| formula | space group | case | method | remark | result | observed |
|---|---|---|---|---|---|---|
| BaSrZr2O6 | P4/mmm | - | DFT (PBEsol) | doubtful | hole effective mass mh* harmonically averaged over directions 1.228 m_0 | - |
| ScAl₂N₃ | Amm2 | - | r2SCAN meta-GGA | - | hole effective mass mh* harmonically averaged over directions 0.436 m_0 | - |
| Al₅NPAs₃ | Imm2 | - | r2SCAN meta-GGA | - | hole effective mass mh* harmonically averaged over directions 0.320 m_0 | - |
| Ag₃AsO₃ | R3c | - | r2SCAN meta-GGA | - | hole effective mass mh* harmonically averaged over directions 1.091 m_0 | - |
| MoSe₂ (molybdenum(IV) selenide) | P6̄m2 | at 0.5 gigapascals | mTASK | doubtful | hole effective mass mh* harmonically averaged over directions 1.212 m_0 | MoSe2 (P63/mmc): hole mass 0.6 m_e (monolayer, 80 K, micro-ARPES) |
| Mg4SnSe5 | R-3m | +3.38% shear strain between [0001] and [11-20] | r2SCAN meta-GGA | - | hole effective mass mh* harmonically averaged over directions 0.629 m_0; strain energy 3.343 meV/atom; τ_shear 1.449 GPa | - |
| Mg₂GaSbN₄ | Pmc2₁ | - | BEEF-vdW | doubtful | hole effective mass mh* harmonically averaged over directions 1.563 m_0 | - |
| Ag₂HgSiOTe₃ | Cm | - | DFT (PBEsol) | doubtful: the gap is so narrow that the bands may be inverted | hole effective mass mh* harmonically averaged over directions 0.302 m_0 | - |
| SiH₈ | I4̄m2 | at 1 gigapascals | rev-vdW-DF2 | - | hole effective mass mh* harmonically averaged over directions 2.297 m_0 | - |
| Ca₂SeF₂ | P3̄m1 | lattice fixed to that of Ca₂SF₂ | r2SCAN meta-GGA | doubtful | hole effective mass mh* harmonically averaged over directions 0.875 m_0 | - |
| Mg₂BeCd₃Te₆ | P3m1 | under biaxial strain of -0.5% in the (0001) plane | r2SCAN meta-GGA | - | hole effective mass mh* harmonically averaged over directions 0.345 m_0; strain energy 0.427 meV/atom; mean in-plane stress σ∥ (positive = tensile) -0.354 GPa | - |
| ZrO₂ (zirconium(IV) oxide) | Pca2₁ | under biaxial strain of +3% in the (010) plane | MS1 | - | hole effective mass mh* harmonically averaged over directions 2.607 m_0 | - |